PBEsol gives tetragonal SrBaTi2O6 [#123] ((001) biaxial strain, ε∥ = +2%, ε⊥ = 0) a mean in-plane stress, positive in tension of 7.831 GPa. LDA gives InGaCuO4 [R3m] a density of states within about 0.2 eV of the Fermi level of 0.226 states/eV per atom, a spin polarisation near the Fermi level of -94.58 % and a largest spin moment on one atom of 0.598 μB. PBEsol gives tetragonal SnSiGe2 [#122] (under biaxial strain of -1% in the (001) plane) a lowest optical phonon at the zone centre (negative if imaginary) of 60.52 cm⁻¹. GLLB-SC gives rhombohedral Ba2MgB6O12 [#148] (at 4.5 gigapascals) a theoretical smallest direct gap of 9.706 eV. PBE gives trigonal InAlN2 [#156] a hole mass (harmonic mean over directions) of 0.431 m_e. In the lab, CaAl2 (Fd-3m) shows a density of 2.405 g/cm³ (X-ray density) and a = 8.02 Å (C15 Laves). PBEsol gives C15 CaAl2 a density of 2.487 g/cm³, a mean distance to the nearest neighbour of 2.972 Å, a lattice constant a of 7.949 Å and a mean distance from the Ca site to its 16 nearest neighbours of 3.332 Å. PBEsol gives LiZnP [F-43m] (+1% uniaxial strain along [001], other dimensions held) a lowest optical phonon at the zone centre (negative if imaginary) of 232.6 cm⁻¹, a mean electronic relative permittivity of 10.05 and a long-wavelength refractive index (mean over directions) of 3.170. RPBE gives C15 SrPd2 [#227] (same cell size and shape as SrRh2) a density of states within about 0.2 eV of the Fermi level of 0.403 states/eV per atom. PBE gives monoclinic MgZnSiO4 [#12] a volume of 11 Å³/atom. WC gives orthorhombic HgZn3S2Se2 [#38] (under biaxial strain of -1% in the (010) plane) a hole mass (harmonic mean over directions) of 0.213 m_e, an energy relative to the unstrained cell of 1.497 meV/atom and a mean in-plane stress, positive in tension of -1.038 GPa. PET-MAD-S 1.6 (machine-learned potential) gives orthorhombic In5Sc3N8 [#35] (remark: without LO-TO splitting) a highest zone-center phonon frequency of 620 cm-1. When VN (Fm-3m) is measured, the volume is 8.79 Å³/atom (diffraction). PBEsol gives VN [P63/mmc] a volume of 8 Å³/atom. PBE gives rhombohedral Hf2Ti3N5 [#166] (under biaxial strain of +2% in the (0001) plane) a density of states within about 0.2 eV of the Fermi level of 0.407 states/eV per atom, an energy relative to the unstrained cell of 11.91 meV/atom and a mean in-plane stress, positive in tension of 9.141 GPa. PBE predicts that Ga5AlN6 [Cm] (+1.5% biaxial strain in the (001) plane) has a lattice constant a of 11.98 Å, a lattice constant b of 3.251 Å, a lattice constant c of 7.540 Å, a density of 5.391 g/cm³, a mean distance to the nearest neighbour of 1.956 Å and a shortest distance from Al to its first shell of neighbours of 1.905 Å. r2SCAN predicts that orthorhombic Th2CeO6 [#71] (remark: doubtful) has a hole mass (harmonic mean over directions) of 1.293 m_e. rSCAN gives hexagonal NbWV2S8 [#187] (ferromagnetic (0001) sheets with alternating magnetization) (remark: doubtful: it includes the strain energy of another functional's geometry) an energy relative to the ferromagnetic start of -0.15 meV per V atom.